Simulation summary

Q: What does rVV10 give for ReTiMoS₆ in P3m1?
A: The bulk modulus is 54 GPa.

Q: What does r2SCAN give for W₄MoC₄ in I4/m (at the lattice parameters of Ta₄MoC₄)?
A: The lowest optical phonon at the zone centre (negative if imaginary) is 15.50 cm⁻¹.

Q: What does GFN1-xTB (tight binding) give for SiGe in Fmmm (at 2 GPa) (remark: without LO-TO splitting)?
A: The highest zone-center phonon frequency is 466 cm⁻¹.
In experiments on Si0.5Ge0.5 (diamond-type random alloy, Fd-3m), the highest zone-centre phonon is 490 cm⁻¹ (film, 300 K, Raman scattering).

Q: What does rev-vdW-DF2 give for Sr₂PbS₄ in P2₁/m (remark: doubtful: it includes the strain energy of another functional's geometry)?
A: The formation energy is -1.3 eV per atom.

Task: estimate the r²SCAN+rVV10 result for SrAu₂InSn in Imm2.
Answer: density of states within about 0.2 eV of the Fermi level 0.411 states/eV per atom

Task: estimate the LDA result for RuPt₂Zn in P4/mmm.
Answer: theoretical band gap 0.0 eV

Q: What does LDA give for Rb₃Br₂Cl in Cmcm?
A: The theoretical smallest direct gap is 3.935 eV.

Task: estimate the HSE06 result for MgLa₂Y in I-4m2.
Answer: theoretical band gap 0.0 eV